Calculated properties

## EuC2 [I4/mmm, tetragonal]
DFT (PBEsol) results
lattice constant a: 3.809 angstrom
c lattice constant: 6.412 angstrom
crystallographic density Dx: 6.282 g/cc
mean distance to the closest neighbouring atom: 1.708 angstrom
shortest bond length from Eu to its first coordination sphere: 2.567 angstrom
longest Eu bond length in the first coordination shell: 2.768 angstrom

## SnCdK2S4 [C2, monoclinic], uniaxial strain ∥ [010]: +1.6%
DFT (r2SCAN) results
lattice constant a: 9.525 angstrom
b-axis lattice constant: 9.050 angstrom
c lattice constant: 7.148 angstrom
crystallographic density Dx: 3.151 g/cc
mean distance to the closest neighbouring atom: 2.611 angstrom
shortest bond length from K to its first coordination sphere: 3.042 angstrom
experimental value: unstrained SnCdK2S4 (monoclinic): density 3.209 g/cm³ (X-ray density)

## Si2CN4 [Aea2], +2.4% uniaxial strain along [100]
hybrid DFT (HSE06) results
lattice constant a: 5.617 angstrom
b-axis lattice constant: 13.80 angstrom
c lattice constant: 4.848 angstrom
crystallographic density Dx: 2.196 g/cc
mean distance to the closest neighbouring atom: 1.489 angstrom
shortest bond length from N to its first coordination sphere: 1.198 angstrom
experimental value: Si2CN4 (Aea2): a = 5.44, b = 13.58, c = 4.81 Å (powder, diffraction, on the paper's own axes)

## 4H-SiC [P63mc]
DFT (r2SCAN) results
lattice constant a: 3.077 angstrom
c lattice constant: 10.07 angstrom
crystallographic density Dx: 3.225 g/cc
mean distance to the closest neighbouring atom: 1.884 angstrom
shortest bond length from Si to its first coordination sphere: 1.883 angstrom
longest Si bond length in the first coordination shell: 1.894 angstrom
experimental value: a = 3.08 Å (4H, may contain about 1 at% Al, X-ray diffraction), density 3.2 g/cm³ (4H)

## ordered PdIn0.5Ga0.5 [Cmmm, orthorhombic]
DFT (r2SCAN) results
lattice constant a: 4.354 angstrom
b-axis lattice constant: 4.369 angstrom
c lattice constant: 6.726 angstrom
crystallographic density Dx: 10.31 g/cc
mean distance to the closest neighbouring atom: 2.692 angstrom
avg. distance from Ga to its 8 NNs: 2.631 angstrom

## YTiO [P4/nmm]
DFT (r2SCAN) results
lattice constant a: 3.414 angstrom
c lattice constant: 7.924 angstrom
crystallographic density Dx: 5.494 g/cc
mean distance to the closest neighbouring atom: 2.346 angstrom

## Zn2NiCo [P4/mmm, tetragonal]
DFT (r2SCAN) results
lattice constant a: 2.684 angstrom
c lattice constant: 6.597 angstrom
crystallographic density Dx: 8.680 g/cc
mean distance to the closest neighbouring atom: 2.497 angstrom

## CuWTi [P4/nmm, tetragonal], +2.4% equibiaxial strain in (110)
DFT (r2SCAN) results
lattice constant a: 3.156 angstrom
c lattice constant: 9.044 angstrom
crystallographic density Dx: 10.89 g/cc
mean distance to the closest neighbouring atom: 2.614 angstrom
shortest bond length from Ti to its first coordination sphere: 2.624 angstrom
longest Ti bond length in the first coordination shell: 2.810 angstrom